Ag<sub>3</sub>Cd in P6<sub>3</sub>/mmc, no. 194, +1.5% uniaxial deformation along [0001]; MACE-MPA-0 (machine-learned potential); atomic volume: 19 Å³ per atom
ordered Hf<sub>0.2</sub>Zr<sub>0.8</sub>Se<sub>2</sub> in I4/m, no. 87; PBEsol (remark: doubtful); DOS within ~0.4 eV of E<sub>F</sub>: 0.434 states/eV per atom
Co3NiSiGe in P3m1; PBEsol; calculated band gap E<sub>g</sub>: 0.0 eV
Cd2ZnSTe2 in Imm2, -1% biaxial strain in the (001) plane; PET-OMat-S+D3(BJ) (machine-learned potential); atomic volume: 29 Å³ per atom
AgIn<sub>2</sub>NaS<sub>4</sub> in C2/m, no. 12, P = 1 GPa; PET-MAD-S 1.6+D3(BJ) (machine-learned potential); atomic volume: 20 Å³ per atom
Al2PAs in R3m; PBE; c<sub>13</sub>: 37.30 GPa; c<sub>33</sub>: 149.3 GPa; c<sub>44</sub>: 38.25 GPa; isotropic Poisson ratio (VRH): 0.257; empirical-model Hv: 6.543 GPa; v<sub>L</sub> (polycrystal): 6.648 km/s
wurtzite silicon carbide, biaxially strained by -0.75% in the (0001) plane; PBE; strain energy: 2.276 meV/atom; average in-plane stress (σ<sub>xx</sub> + σ<sub>yy</sub>)/2 (tensile > 0): -4.533 GPa
LiNbO3-type manganese titanate, P = 2 GPa; PBEsol (remark: doubtful); direction-averaged hole mass m<sub>h</sub> (harmonic mean): 4.261 m0
FeMnO<sub>6</sub>Sr<sub>2</sub> in P4/mmm, no. 123; LDA; net magnetization: 0.6 μB per atom
Br<sub>4</sub>MnNi in P4/nbm, no. 125; vdW-DF2; atomic volume: 26 Å³ per atom
AlTa in R-3m, no. 166; PBE; ρ: 9.950 g cm⁻³; average nearest-neighbor distance: 2.890 Å; lattice parameter along the a axis: 2.922 Å; unit-cell parameter c: 14.08 Å; mean Ta-site bond distance (CN = 12): 2.906 Å
KLaO<sub>6</sub>Sn<sub>2</sub> in P4/mmm, no. 123; HSE03; calculated minimum direct energy gap: 3.015 eV
ordered MoReS<sub>2.5</sub>Se<sub>1.5</sub> in Cm, no. 8, biaxially strained by +1.2% in the (100) plane; PBE+D3(BJ); atomic volume: 18 Å³ per atom
hexabromodisilane in C2/m, no. 12; rev-vdW-DF2; atomic volume: 33 Å³ per atom [measured: volume = 33.76 Å³/atom (173 K, diffraction)]
Se<sub>8</sub>SiTi<sub>3</sub> in P-4m2, no. 115, P = 1 GPa; PBEsol; DOS within ~0.4 eV of E<sub>F</sub>: 0.380 states/eV per atom
PtNi3 in Cmmm; PBEsol; net magnetization: 0.5 μB per atom [measured: Ni0.75Pt0.25 (alloy): saturation moment per atom = 0.44 μB]
C<sub>2</sub>MnO<sub>6</sub> in P2<sub>1</sub>/c, no. 14; r²SCAN+D3(BJ); net magnetization: 0.3 μB per atom
LaRu<sub>2</sub>Si<sub>2</sub> in I4/mmm, no. 139; revPBE (remark: doubtful: it includes the strain energy of another functional's geometry); E<sub>f</sub>: -0.8 eV atom⁻¹
Cd<sub>2</sub>O<sub>3</sub>SZn<sub>2</sub> in P4/mmm, no. 123; PBEsol; E<sub>f</sub>: -0.9 eV atom⁻¹
zinc metasilicate in Ibam, no. 72, (001)-plane biaxial strain: -2.25%, cell clamped out of plane; PBE; strain energy: 3.471 meV/atom; average in-plane stress (σ<sub>xx</sub> + σ<sub>yy</sub>)/2 (tensile > 0): -1.002 GPa
bismuth tellurochloride in P6<sub>3</sub>mc, no. 186, +0.75% uniaxial deformation along [0001]; rVV10; lowest optical-branch frequency at the BZ center (negative for an imaginary mode): 20.09 cm^-1
MgZn5O6 in P3m1; PBE; lattice parameter along the a axis: 3.285 Å; unit-cell parameter c: 15.80 Å; ρ: 5.029 g cm⁻³; average nearest-neighbor distance: 1.997 Å
Ag<sub>3</sub>Co in Cmmm, no. 65; PBEsol; net magnetization: 0.4 μB per atom
ClHg<sub>2</sub>P in R3m, no. 160; PBE+D3(BJ); DOS within ~0.2 eV of E<sub>F</sub>: 0.160 states/eV per atom; avg. Fermi velocity v<sub>F</sub>: 3.668 10⁵ m/s